First-principles data

orthorhombic PdS2, r2SCAN+rVV10 optimized structure by HISS → calculated band gap 1.4 eV [measured: band gap 0.7 eV]
omeiite (OsAs2) by r²SCAN → lattice constant a 5.421 Å, lattice constant c 3.043 Å [measured: a = 5.406, b = 6.175, c = 2.994 Å (298 K, diffraction, on the paper's own axes)]
antifluorite Li2S by PBE0 → lattice constant a 5.674 Å [measured: a = 5.71 Å (fluorite, X-ray diffraction)]
ErAu2 (I4/mmm) by HSEsol → volume 20 Å³ per atom [measured: volume 19.94 Å³/atom (diffraction)]
skutterudite CoAs3 (Im-3) by r2SCAN+rVV10 → bulk modulus 128 GPa [measured: bulk modulus 101 GPa (skutterudite)]
L12 PdAu3 (Pm-3m, cubic) by LAK → formation energy -0.1 eV per atom [measured: PdAu3 (alloy, Fm-3m): formation enthalpy -32 kJ/mol (298 K, direct reaction calorimetry)]
Li2WO3(TeO3) (P21/c, monoclinic) by HSE06+D3 → volume 12 Å³ per atom [measured: volume 12.21 Å³/atom (293 K, diffraction)]
ScAlO3 perovskite (Pnma) by PBE+D3 → lattice constant a 5.232 Å, lattice constant b 7.229 Å, lattice constant c 4.933 Å [measured: a = 5.232, b = 7.205, c = 4.937 Å (283 K, diffraction, on the paper's own axes)]
LiZnPO4 (Cc, monoclinic) by HSEsol → electronic permittivity 2.49
LiEuPSe4 (Ama2, orthorhombic) by PBEsol → formation energy -0.9 eV per atom
Y3Fe5O12 (Ia-3d) by HSE06 (remark: of the electrons alone, at long wavelengths) → refractive index 2.14, birefringence 0.000 [measured: refractive index 2.22 (single crystal, at 1153 nm)]
CaFeSi2O6 (C2/c, monoclinic) by optB86b-vdW → volume 11 Å³ per atom [measured: volume 11.27 Å³/atom (298 K, diffraction)]
ceria (CeO2) by PBEsol → static dielectric constant 29 [measured: static permittivity 26 (cubic)]
cubic BAs by vdW-DF2 → lattice constant a 4.905 Å [measured: a = 4.78 Å (powder X-ray diffraction)]
YAl2 (Fd-3m) by HSEsol → elastic constant C33 194 GPa, elastic constant C44 64.2 GPa, elastic constant C66 64.2 GPa
CsGdHgSe3 (Cmcm, orthorhombic) by r2SCANh → calculated band gap 2.4 eV [measured: band gap 2.53 eV (orthorhombic, single crystal, (001) face)]